Calculated properties

HSE06 predicts that a Bi dopant on a Ti site (site 2 of 2) in VTi2HfO8 (space group Cmm2) (site fraction 1/4) has a total spin magnetic moment of the cell of 1 μ_B and a maximum local spin moment of 0.968 μ_B.

r2SCAN gives a Bi dopant on a Ti site in cubic strontium titanium trioxide (site fraction 1/8) (remark: doubtful) a total spin magnetic moment of the cell of 0.407 μ_B and a maximum local spin moment of 0.100 μ_B.

TPSS predicts that a B1 barium monoselenide(001) slab (9.9-Å-thick slab) has a CBM depth below vacuum of 2.24 eV. In experiments on BaSe (cubic, Fm-3m), the electron affinity is 0.95 eV (298 K).

PBEsol predicts that a bcc indium metal(110) slab (7.9-Å-thick slab) has an E_vac − EF of 4.04 eV. Measurements on In (tetragonal, In type, I4/mmm) find a work function of 4.08 eV.

r2SCAN predicts that a neutral Y vacancy (site 2 of 2) in Y2TaNbO8 (space group C2) (24-atom cell, from the pure elements) (remark: doubtful: it includes the strain energy of another functional's geometry) has an E_form of 15.82 eV.

HSE06 gives a VTaO5(010) slab (space group P2_1/m) (7.4-Å-thick slab) a VBM depth below vacuum of 7.68 eV.

PBE gives WMoTe4 (space group Pmma) (remark: doubtful: it includes the strain energy of another functional's geometry) a formation energy per atom of -0.18 eV per atom.

PBEsol predicts that a neutral S vacancy (site 2 of 3) in a sheet of WSSe (27-atom cell) (remark: doubtful) has a VBM depth below vacuum of 5.60 eV.

PBE predicts that an I dopant on a Te site (site 2 of 6) in a sheet of BiSb3Te6 (site fraction 1/12) has a lattice parameter a of 4.451 Å, a lattice parameter b of 7.551 Å, a thickness excluding van der Waals radii of 7.599 Å, a mean distance between the dopant and its 3 nearest neighbours of 3.250 Å and a change in the in-plane area per atom of 3.018 %.

LDA gives the neutral N self-interstitial in ordered Sc0.75In0.25N (space group I4/mmm) (periodic cell with 32 atoms) a computed E_LUMO − E_HOMO of 0.000 eV.

PBE gives N substituting for C in a sheet of C (5.56% N) an E_vac − EF of 3.22 eV.

vdW-DF-cx predicts that P-aurous bromide has an average electron effective mass of 0.69 m0.

r2SCAN predicts that calcium wolframate (space group I4_1/amd) has a V/N of 15.0 A^3/atom. As measured, CaWO4 (I41/a) has a volume of 13.03 Å³/atom (diffraction).

LAK gives a Ge dopant on an Al site in wurtzite aluminium arsenide (site fraction 1/18) (remark: doubtful) a total spin magnetic moment of the cell of 0.250 μ_B and a maximum local spin moment of 0.035 μ_B.

PBE predicts that an ordered AlP0.6As0.4(100) slab (space group Imm2) (5.9-Å-thick slab) has a VBM depth below vacuum of 5.44 eV.

PBEsol gives Cd3MgSe2Te2 (space group P3m1) an average electron effective mass of 0.06 m0.

PBE+D3(BJ) predicts that an As dopant on a Se site (next to 3 Ta) in MoTaSe4 (space group P-6m2) (site fraction 1/16) has a lattice parameter a of 3.364 Å, a c-axis length of 12.27 Å, a mean distance between the dopant and its 3 nearest neighbours of 2.577 Å and a change in cell volume per atom of -1.421 %.

HSEsol gives a neutral Te vacancy (next to 3 Sb) in BiSbTe3 (space group R3m) (35-atom cell) a computed widest DOS gap near the Fermi level EF of 0.474 eV and a computed E_LUMO − E_HOMO of 0.474 eV.

PBE+D3(BJ) predicts that a 2D sheet of Bi3SbSe3Te3 (space group Pm) (2 ML) has a cleaving energy of 0.43 J m⁻².

PBE+D3(BJ) predicts that a Sn3Ba(0001) slab (space group P6_3/mmc) (8.1-Å-thick slab) has a surface energy γ of 0.64 J m⁻².

LAK gives P substituting for O (2-fold site) in BiSi2NbO8 (space group I-4m2) (1 in 24) a total spin magnetic moment of the cell of 1 μ_B and a maximum local spin moment of 0.331 μ_B.

LDA predicts that a 2D sheet of SnGeH (F substitution at the outermost H sites) has a VBM depth below vacuum of 7.22 eV.

PBE predicts that MnZrSr2O6 (space group P4/mmm) (remark: not the ground state) has a maximum local spin moment of 2.385 μ_B.

HSE06 gives alpha-quartz silicon(IV) oxide a computed bandgap of 7.52 eV. When it is measured, the band gap is 9.0 eV (quartz, approximate).